Compound; Space group; Method; Remark; Theoretical band gap [eV]; measured
Cs4Sb2O5; Amm2, orthorhombic; HSE06; -; 3.47; -
Cs2GeI4; Fmm2; HSE06; -; 1.44; -
Tl2SiSe3; P-1, triclinic; HSE06; -; 2.04; Tl2SiSe3 (phase not stated): band gap = 2.1 eV
BaMo4As2; Cmmm, orthorhombic; r2SCAN; -; 0.00; -
BiIO6; R3, rhombohedral; HSE06; -; 2.34; -
Mg4PCl5; C2/m, monoclinic; HSE06; -; 2.87; -
W2O5Cl2; C2/m, monoclinic; r²SCAN+D4; -; 1.93; -
DyThAsS2; Pnma, orthorhombic; HSE06; 4f levels left out; 0.26; -
Li3OI; Pm-3m; an optimally tuned hybrid with spin-orbit coupling; -; 6.11; -
monoclinic Cu2SiS3; Cc, monoclinic; HSE06; -; 2.51; band gap = 2.56 eV (powder)
NaSrBi; P4/nmm, tetragonal; HSE06; -; 0.64; -
Rb3Au3Sb2; R-3m, rhombohedral; HSE06; -; 1.54; -
zincblende zinc monoselenide; F-43m, cubic; DD-RSH-CAM with spin-orbit coupling; -; 2.97; band gap = 2.58 eV (298 K, direct)
cubic perovskite RbPaO3; -; HSE06; -; 4.99; -
copper vanadium selenide; P-43m, cubic; r²SCAN+rVV10; -; 0.99; -
CeRh2Si2; I4/mmm, tetragonal; PBE; -; 0.00; band gap = 0 eV (a metal, no gap)